crystal	space group	measured	functional	remark	result
BaV2(P2O7)2	P-1	-	r²SCAN+U	-	formation enthalpy -2.7 eV/atom
monoclinic GaTe	C2/m	band gap 1.66 eV (monoclinic layered, photoluminescence)	HSE06+D3	-	calculated band gap Eg 1.5 eV
Sc3Rh4Cu	P4/mmm	-	r²SCAN, from the Fermi surface	-	average plasma frequency ωp 4.56 eV
SrAs2O6	P-31m	-	DFT-HSE06	-	electron complexity factor (HSE06) 1; HSE06 electron effective mass along the lightest direction 0.41 mₑ; HSE06 conduction-band effective mass in the heavy-mass direction 0.60 mₑ; min[E_CB2(k) − E_CB1(k)] for k near the CBM (HSE06) 1.91 eV; assured electron complexity factor (HSE06) 1; assured m*_DOS,e (HSE06) 0.46 mₑ
Bi3SbTe6	R3m	-	HSE06+D3	-	calculated smallest valence-to-conduction band separation at the same k-point 0.51 eV; bandgap calculated with spin–orbit coupling (SOC) 0.10 eV; D_calc 7.88 g/cm³; energy relative to the most stable decomposition products 1 meV per atom
Li2Sr2Ni15 intermetallic	R-3m	-	DFT-r2SCAN	-	D_calc 7.22 g/cm³; energy relative to the most stable decomposition products 6 meV per atom; atomisation energy per atom 4.02 eV/atom; density of states at the Fermi level 0.89 per eV per atom
Mg7Zn16PbAs16 (magnesium zinc lead arsenide)	C2/m	-	B3LYP	-	net spin moment 0.0 μB per atom
Ca7AgO16	P1	-	r²SCAN0	the magnetic order is undecided	net spin moment 0.0 μB per atom